Calculated properties

At the r2SCAN-L level, Ni3Ti-type ZrPd3 shows an E_f of -0.79 eV/atom. In the lab, it shows a formation enthalpy of -337.6 kJ/mol (powder, direct synthesis calorimetry).